First-principles data

β-TeO$_{3}$, +1.6% axial strain in the [0001] direction / evGW@r2SCAN / calculated E$_{gap}$: 3.86 eV; vs experiment: unstrained TeO3 (VF3-type rhombohedral (phase I, beta-TeO3), R-3c): band gap 3.25 eV (powder)
PbCl$_{2}$F [No. 139] / vdW-DF (remark: doubtful: the gap is so narrow that the bands may be inverted) / directionally averaged hole effective mass (harmonic mean): 2.120 mₑ
Pb$_{3}$Zn$_{2}$Se$_{5}$ [No. 160] / r2SCAN+rVV10+SOC / calculated E$_{g}$^dir: 0.886 eV
ordered AlSiAs$_{0.25}$P$_{0.75}$ [No. 8] / DFT-PBEsol (remark: doubtful) / ε(0): 11.9
Ca4Si2Se7S [Pm], +1.6% biaxial strain in the (100) plane / vdW-DF / E(ε) − E(0): 2.455 meV per atom / mean biaxial stress (tension positive): 0.888 GPa
Na$_{3}$IF$_{2}$ [No. 164] / DFT (LDA) / ΔH$_{f}$: -2.24 eV atom⁻¹
Sr2MnO2Cl2 [I4/mmm], +1.6% uniaxial strain along [001], other dimensions held / DFT (LDA) / DOS near E$_{F}$ (about ±0.2 eV): 0.339 states/eV per atom / DOS spin polarization near E$_{F}$: -73.76 % / maximum local spin moment: 3.833 μ_B
BaSr$_{3}$Ca$_{2}$O$_{6}$ [No. 12] / SevenNet-l3i5+D3(BJ) (machine-learned potential) / volume: 16.8 Å3/atom
ordered Sn$_{0.25}$Ge$_{0.75}$ [No. 166] / GFN1-xTB (tight binding) / lowest zone-center optical phonon frequency (negative if imaginary): 30.54 cm⁻¹
HfSi$_{2}$ [No. 180], fixed VSi$_{2}$ cell / DFT-PBEsol / lowest zone-center optical phonon frequency (negative if imaginary): 103.2 cm⁻¹
BaAlGaPo4 [I222] / PET-MAD-S 1.6+D3(BJ) (machine-learned potential) / ΔH$_{f}$: -0.73 eV atom⁻¹
K$_{2}$Bi$_{2}$O$_{2}$SSe [No. 99] / r2SCAN+D3(BJ) / directionally averaged hole effective mass (harmonic mean): 1.062 mₑ